Calculated properties

Crystal	Space group	Case	Functional	Remark	Highest-frequency Γ mode without LO–TO splitting [cm^-1]	experimental value
TaNb2	I4/mmm	-	PBE	without LO-TO splitting	191	-
AgCd	Pm-3m	-	PBEsol	without LO-TO splitting	139	-
AlB2-type ScB2	P6/mmm	-	PBEsol	without LO-TO splitting	768	-
geikielite (TiMgO₃)	R3̄, no. 148	-	PBEsol	without LO-TO splitting	702	highest zone-centre phonon 714 cm⁻¹ (powder, 293 K, Raman spectroscopy)
InAlSb2	P3m1	-	PBEsol	without LO-TO splitting	305	-
LiH	Fm3̄m, no. 225	-	PBEsol	without LO-TO splitting	629	highest zone-centre phonon 590.4 cm⁻¹ (zone-centre TO phonon)
zinc-blende CdTe	F-43m	+2% biaxial strain in the (001) plane	PET-MAD-S 1.6 (machine-learned potential)	without LO-TO splitting	133	unstrained CdTe (F-43m): highest zone-centre phonon 141 cm⁻¹ (Raman scattering)
YP	Fm3̄m, no. 225	-	PBE	without LO-TO splitting	239	-
hexagonal close-packed Re	-	P = 6 GPa	EAM (force field)	without LO-TO splitting	254	-
InGaAs₂	R3̄m, no. 166	-	PBEsol	without LO-TO splitting	146	-
zinc-blende ZnSe	-	P = 1 GPa	PBE	without LO-TO splitting	201	ZnSe (zinc blende, F-43m) at ambient pressure: highest zone-centre phonon 205 cm⁻¹ (powder, 300 K, Raman scattering)
WVSi₄	Cmmm, no. 65	-	r2SCAN	without LO-TO splitting	440	-